DFT results

| crystal | space group | case | theory | remark | result | expt. |
|---|---|---|---|---|---|---|
| YLaGe2 | Amm2, no. 38 | - | optPBE-vdW | - | calculated E_gap 0.00 eV | - |
| PbLaO2Cl | P2_1/m, no. 11 | - | PBEsol | - | volume 22.1 Å³/atom | - |
| Al3ZnTi2 | R-3m, no. 166 | - | PBEsol+SOC | - | calculated E_gap 0.00 eV | - |
| TiScMg | P3m1, no. 156 | - | PET-MAD-S 1.6 (machine-learned potential) | - | volume 21.5 Å³/atom | - |
| Ru6GeSi2 | P-6, no. 174 | - | BEEF-vdW | - | formation energy -0.21 eV atom⁻¹ | - |
| chalcopyrite AlAgSe2 | - | - | r2SCAN | - | lattice constant a 5.997 Å; c-axis length 10.93 Å; ρ_calc 4.947 g/cc; average nearest-neighbor distance 2.462 Å; mean separation ⟨d⟩ between silver and its 4 closest neighbors 2.663 Å | a = 5.968 Å, density 5.07 g/cm³ (chalcopyrite, X-ray) |
| InScCu2O2Te2 | P4mm | - | HSE06 | - | density of states within about 0.2 eV of the Fermi energy 0.201 states/eV per atom; C11 125.6 GPa; C12 61.67 GPa; C13 33.26 GPa; C33 104.5 GPa; C44 -2.64 GPa | - |
| MgCa2O3 | Immm, no. 71 | under 1.5 GPa | vdW-DF-cx | - | volume 12.3 Å³/atom | - |
| Pd2HfMg | Fm-3m, no. 225 | (111)-plane biaxial strain: +3% | r2SCAN-L | - | density of states within about 0.2 eV of the Fermi energy 0.585 states/eV per atom; average Fermi velocity 5.916 10⁵ m/s; strain energy per atom 18.54 meV atom⁻¹; average in-plane stress (σxx + σyy)/2 (tensile > 0) 5.748 GPa | - |
| ordered Sr3Si0.5Ge0.5O | Imm2, no. 44 | under 0.5 GPa | revPBE0 | - | volume 25.8 Å³/atom | - |
| InGa3PAs3 | Pmm2 | - | PBEsol | - | formation energy -0.28 eV atom⁻¹ | - |
| ThCaRb2O4 | P2/m, no. 10 | +3.6% biaxial (010) strain at constant perpendicular cell length | r2SCAN+D4+SOC | - | calculated E_gap 3.27 eV | - |
| CaKAs | P4/nmm, no. 129 | - | PBEsol | - | CBM effective mass 0.24 mₑ | - |
| CaTaNO2 | P4mm | - | r2SCAN | - | formation energy -2.61 eV atom⁻¹ | - |
| SnIn5Ni2Sr2 | C2, no. 5 | - | PBEsol | - | B0 60 GPa | - |
| AlYO3 | P3m1, no. 156 | -3% biaxial (0001) strain at constant perpendicular cell length | r2SCAN | - | calculated E_gap 4.01 eV | - |
| ordered Mg0.5Hg0.5Te0.5Se0.5 | Cm, no. 8 | - | HSE06 | - | calculated E_gap 1.30 eV | - |
| FePtF6 | R-3 | - | r2SCAN+SOC | - | density of states within about 0.2 eV of the Fermi energy 0.289 states/eV per atom; maximum local spin moment 4.023 μ_B; largest single-atom μ_orb (magnitude) 0.102 μ_B | - |
| InPdHf2 | P4/mmm, no. 123 | at the lattice parameters of Hf2CuIn | PBEsol | - | calculated E_gap 0.00 eV | - |
| Ta2V2WMo | P4mm | on the lattice of Ta2V2WCr | PBEsol | - | lowest zone-centre optic mode frequency (negative when imaginary) 52.93 1/cm | - |
| Cd5S3Se2 | R-3m | - | AM05 | doubtful: it includes the strain energy of another functional's geometry | formation energy -0.45 eV atom⁻¹ | - |
| Nb3S5Te | Cm, no. 8 | - | rVV10 | - | formation energy -1.03 eV atom⁻¹ | - |
| PtBaGe3 | I4mm, no. 107 | - | PBEsol | - | phonon-limited in-plane resistivity ρab at 300 K 16.75 μΩ·cm; phonon-limited electrical resistivity ρc at 300 K 25.13 μΩ·cm; λep 0.357; mean free path of electrons at 300 K 9.983 nm | - |
| Al2GaAs3 | C222, no. 21 | - | r2SCAN | - | formation energy -0.57 eV atom⁻¹ | - |